Simulation summary

Compound	Symmetry	System	Theory	Remark	Result	experimental value
MoPdGe	P-62m	on the lattice of TiPdGe	GGA-PBEsol	-	DOS within ~0.2 eV of EF 0.880 states/eV per atom	-
AlB2N3	Cm, monoclinic	-	SCAN+rVV10	-	mean atomic volume 8.5 Å³ per atom	-
Ca2CuPt3	R-3m, rhombohedral	-	PET-OMat-S (machine-learned potential)	-	bulk elastic modulus 113 GPa	-
CdZnSeTe	Pmm2, orthorhombic	+1% equibiaxial strain in (001)	LDA	-	calculated energy gap 0.33 eV	-
Ru3Ni	Pmm2, orthorhombic	-	GGA-PBEsol	-	Voigt-Reuss-Hill Poisson ratio ν_VRH 0.292; polycrystalline longitudinal sound velocity 6.637 km s⁻¹; polycrystalline shear wave velocity 3.597 km s⁻¹; Debye temperature from elastic constants 512.3 K	-
InAl2GaAsBi3	Pm, monoclinic	P = 3 GPa	HSE	-	calculated energy gap 0.00 eV	-
ordered CrTe0.75Se1.25	R3, rhombohedral	-	GGA-PBEsol	-	magnetization M 0.74 μ_B/atom	-
BeZn4Te5	R3m	-	r2SCAN+D3(BJ)-ATM	-	formation energy per atom -0.51 eV atom⁻¹	-
HfRhNiCu	Pmmm, orthorhombic	+1.6% biaxial strain parallel to (001), zero out-of-plane strain	WC	-	DOS within ~0.2 eV of EF 0.281 states/eV per atom; mean carrier speed at the Fermi energy 3.023 10⁵ m/s; energy difference ΔE with respect to the unstrained lattice 9.760 meV per atom; average of the two in-plane principal stresses (tension taken as positive) 7.163 GPa	-
anti-NiAs-type rhodium monoboride	-	-	PET-OMAD-S (machine-learned potential)	-	bulk elastic modulus 290 GPa	-
Pt4GaSn	P4/mmm, tetragonal	-	LAK	-	formation energy per atom -0.49 eV atom⁻¹	-
CaRhAl5	P4/mmm, tetragonal	-	HSE	-	formation energy per atom -0.54 eV atom⁻¹	-
InGaSSe2	Cc, monoclinic	-	SevenNet-0+D3(BJ) (machine-learned potential)	-	G_VRH 14.54 GPa; Young's modulus (Voigt–Reuss–Hill average) 38.04 GPa; max. Γ phonon freq. (computed cell) 357.5 cm^-1; mixing energy relative to Ga2SSe2 and In2SSe2 in the Imm2 structure 0.234 meV per atom; Voigt-Reuss-Hill Poisson ratio ν_VRH 0.308; polycrystalline longitudinal sound velocity 3.261 km s⁻¹	-
tantalum arsenide (TaAs)	I41md, tetragonal	-	GGA-PBEsol	without LO-TO splitting	highest optical phonon frequency at Γ 258 cm^-1	highest zone-centre phonon 260.9 cm⁻¹ (non-centrosymmetric body-centred tetragonal, single crystal, 300 K, polarized Raman scattering)
LaZrN2	R-3m	-	MS0	-	mean atomic volume 14.5 Å³ per atom	-
3R-Lu2CCl2	-	P = 4.5 GPa	optB88-vdW	-	mean atomic volume 18.6 Å³ per atom	-
LaZn	Pm-3m	on the lattice of LuZn	HSE	-	calculated energy gap 0.00 eV	unstrained LaZn (B2, Pm-3m): band gap 0 eV (a metal, no gap)
Ag2Ga2STe3	P3m1, trigonal	-	PBEsol+D3(BJ)	-	DOS within ~0.2 eV of EF 0.739 states/eV per atom	-
TiW	Fd-3m, cubic	at the lattice parameters of VW	PET-OMAD-S (machine-learned potential)	-	softest optical mode frequency at q = 0 (negative if unstable) 171.0 cm^-1	-
CsSiO6I	P312	-	HSE	-	calculated energy gap 4.93 eV	-
LaLu3N2Se2F2	Cm, monoclinic	-	HSE	-	calculated energy gap 2.50 eV	-
Cu3Ni2	C2/m, monoclinic	at the lattice parameters of Mo3Ni2	GGA-PBEsol	-	mean distance to the closest neighbouring atom 2.534 Å; d_avg (Cu site to first-shell neighbours) 2.738 Å	-
TaAsSe	Pbcm, orthorhombic	-	GGA-PBEsol	-	bulk elastic modulus 129 GPa	-
RbTlCuAuI4	C2, monoclinic	uniaxially strained by -0.5% along [100]	TASK	-	calculated energy gap 3.13 eV	-